crystal; symmetry; case; method; remark; result; expt.
o-SiP2; Pnma; -; r2SCAN+rVV10; -; bulk modulus 32 GPa; SiP2 (phase not stated): bulk modulus = 128.4 GPa (298 K)
TiS; P63/mmc; -; derived from ABINIT (r2SCAN) and from the RPA on formation and cohesion (on PBE's orbitals); -; correction by the RPA to the formation energy 0.04 eV per atom; -
calcite LuBO3; -; -; r2SCANh; -; volume 11.2 Å³ per atom; volume = 11.31 Å³/atom (diffraction)
trigonal ThTe2; P-3m1; -; r2SCAN+rVV10; -; "density 6.74 g/cm³; energy above competing phases 79 meV/atom; cohesive energy 5.13 eV/atom"; -
trirutile LiV2F6; -; -; HSE06; -; calculated band gap 0.00 eV; -
orthorhombic Ti2NiCu; Pmmn; -; PBE; -; formation energy -0.23 eV per atom; -
rhombohedral IrVCl6; R-3; -; r2SCAN+U; -; calculated least direct gap 0.76 eV; -
LaYSc2O6; Pmn21; -; PBE; -; "density 5.27 g/cm³; energy above competing phases 24 meV/atom; cohesive energy 7.05 eV/atom"; -
Pt3Al; Pm-3m; -; r2SCAN; -; "density 17.28 g/cm³; energy above competing phases 17 meV/atom; cohesive energy 5.88 eV/atom; states at Fermi level 0.69 per eV per atom"; Pt3Al (phase not stated): density = 17.453 g/cm³ (X-ray)
monoclinic SbTeI; C2/m; -; r2SCAN+D3; -; "density 5.81 g/cm³; energy above competing phases -24 meV/atom"; SbTeI (orthorhombic): density = 5.96 g/cm³ (X-ray density)
hexagonal KLuS2; P63/mmc; -; HSE06; -; calculated least direct gap 4.03 eV; -
monoclinic NaMn2O4; P2/m; -; r2SCAN+U; the magnetic order is undecided; magnetic moment 1.00 μB per atom; -
(SeS7)2(I2); P-1; -; r2SCAN+D4; -; density 2.64 g/cm³; -
Cr3Ni2Si; I41/a; -; r2SCAN+rVV10; -; "largest atomic moment 3.01 μB; magnetisation 0.00 T; size of the spin polarisation at Fermi level 0.0 %; lead of parallel spins over the best other order -384 meV per magnetic atom"; -
cubic Ta2WRh; Fm-3m; -; the learned potential PET-MAD, at its own relaxed structure and not DFT's; -; "volume by a learned potential 16.29 Å³ per atom; formation energy by a learned potential -0.261 eV per atom; energy above rivals by a learned potential 23 meV per atom"; -
hexagonal UPtAs; P63/mmc; -; r2SCAN; the magnetic order is undecided; magnetic moment 0.99 μB per atom; -
orthorhombic CoMoTeO6; P21212; -; r2SCAN+U+rVV10; -; formation energy -1.55 eV per atom; -
Ta5Os2Ir4Ge5; I-4; -; PBE; -; calculated band gap 0.00 eV; -
orthorhombic Te2Cl; Pnma; no spin; HSEsol; -; formation energy -0.21 eV per atom; -
monoclinic SrMgSi2O6; C2/c; -; PBE; -; calculated least direct gap 4.85 eV; -
Cs2HgSn2; P-42m; -; HSE06; -; calculated band gap 0.00 eV; -
Mo6Co7; R-3m; -; r2SCAN; the magnetic order is undecided; "largest atomic moment 1.91 μB; magnetisation 0.81 T; size of the spin polarisation at Fermi level 13 %; lead of parallel spins over the best other order 3 meV per magnetic atom"; -
tetragonal PbEu2I6; P42/m; -; r2SCAN; -; "largest atomic moment 6.94 μB; magnetisation 0.28 T; lead of parallel spins over the best other order 0.0 meV per magnetic atom"; -
cubic BiXeBr3; I4132; -; r2SCAN+rVV10; -; volume 39.3 Å³ per atom; -